DFT results

Ta3NbC4 (P4/mmm) by r2SCAN => V/N 11.1 Å³ per atom
Al2InN3 (I-4m2, No. 119), -1.5% biaxial strain in the (001) plane by PBEsol => V/N 11.8 Å³ per atom
AgAlSi (P4/nmm, No. 129) by r2SCAN => V/N 17.6 Å³ per atom
B1 caesium iodide by LDA => V/N 52.0 Å³ per atom; vs expt.: CsI (Pm-3m): volume = 47.62 Å³/atom (diffraction)
AlB2N2P (I-4m2, No. 119) by AM05 => V/N 9.3 Å³ per atom
hcp elemental lithium (P6_3/mmc, No. 194) by r2SCAN => V/N 21.0 Å³ per atom; vs expt.: volume = 21.34 Å³/atom (78 K, diffraction)
zincblende cadmium monosulfide (F-43m, No. 216), at 4 GPa by Stillinger-Weber (force field) => V/N 23.4 Å³ per atom; vs expt.: CdS (F-43m) at ambient pressure: volume = 24.81 Å³/atom (diffraction)
tantalum(III) nitride (I4_1md, No. 109) by PET-OMAD-S (machine-learned potential) => V/N 10.7 Å³ per atom; vs expt.: TaN (P6/mmm): volume = 11.28 Å³/atom (diffraction)
Ga3N2P (Imm2, No. 44) by r2SCAN => V/N 14.0 Å³ per atom
cubic perovskite rubidium trifluorozincate (Pm-3m, No. 221) by r2SCAN => V/N 13.9 Å³ per atom; vs expt.: RbZnF3 (P63/mmc): volume = 14.50 Å³/atom (diffraction)
bcc wolfram by GFN1-xTB (tight binding) => V/N 17.1 Å³ per atom; vs expt.: volume = 15.85 Å³/atom (298 K, diffraction)
AuNi2Si (Fm-3m, No. 225) by PBEsol => V/N 12.4 Å³ per atom
AsB2Sb (P-4m2, No. 115), at 12 GPa by r2SCAN => V/N 14.6 Å³ per atom
magnesium aluminium oxide spinel, at 1.5 GPa by PET-OMAD-S (machine-learned potential) => V/N 9.5 Å³ per atom; vs expt.: MgAl2O4 (Fd-3m) at ambient pressure: volume = 9.87 Å³/atom (diffraction)
wurtzite BP (P63mc), at 4 GPa by PBEsol => V/N 11.3 Å³ per atom; vs expt.: BP (F-43m) at ambient pressure: volume = 11.68 Å³/atom (diffraction)
Cd2S3Zn (I-4m2, No. 119) by PBEsol => V/N 22.8 Å³ per atom